| crystal | space group | experiment | theory | result |
|---|---|---|---|---|
| Rb2AgRhBr6 | P-3m1 | - | r2SCAN+rVV10 | volume 30.6 Å³/atom |
| Y4SbAs2P | P2/m | - | r2SCAN+rVV10 | colour CIELAB (L*) 66; colour CIELAB (a*) 0.00; colour CIELAB (b*) 1; colour CIELAB (C*) 1 |
| TlGdZnSe3 | Cmcm | - | r2SCAN+rVV10 | mean Bader charge (Tl) 0.62 e; mean Bader charge (Gd) 1.84 e; mean Bader charge (Zn) 0.70 e; mean Bader charge (Se) -1.06 e |
| Sb3Br2F16 | C2/c | volume = 17.82 Å³/atom (diffraction) | r2SCAN+rVV10 | volume 16.0 Å³/atom |
| Ti3GaC | P4/mbm | - | r²SCAN | field gradient Vzz (Ga) 3.96 ×10²¹ V/m²; field gradient's asymmetry (Ga) 0.65; quadrupole coupling size (Ga) 16.4 MHz; highest NQR line (Ga) 8.76 MHz; field gradient Vzz (C) 0.20 ×10²¹ V/m²; field gradient's asymmetry (C) 0.00 |
| SrAu6Ga | R-3m | - | r²SCAN | calculated band gap 0.00 eV |
| Sc3OsC4 | C2/m | - | r²SCAN | resistivity times mean free path along worst axis 55.8 ×10⁻¹⁶ Ω m² |
| Mg3Rh3Si8 | F-43m | - | r²SCAN | permittivity at 633 nm (ε1) 1.7; permittivity at 633 nm (ε2) 21 |
| Ta6IrSb | Pm-3 | - | r²SCAN | reflectance (450 nm) 56 %; reflectance (550 nm) 63 %; reflectance (633 nm) 65 %; reflectance (650 nm) 64 % |
| LiScPu2O8 | Cmmm | - | r2SCAN shifted to the HSE06 gap | calculated onset above band gap 0.04 eV; onset of direct absorption at 10 per μm 2.37 eV; direct absorption at 589 nm 0.00 per μm; efficiency of an ideal solar cell 0.5 μm thick by direct absorption 14.8 % |
| CePd2Ga3 | P6/mmm | volume = 17.88 Å³/atom (diffraction) | r²SCAN | volume 17.9 Å³/atom |
| TiCo4Al | F-43m | - | r²SCAN | states at the Fermi level 1.04 per eV per atom |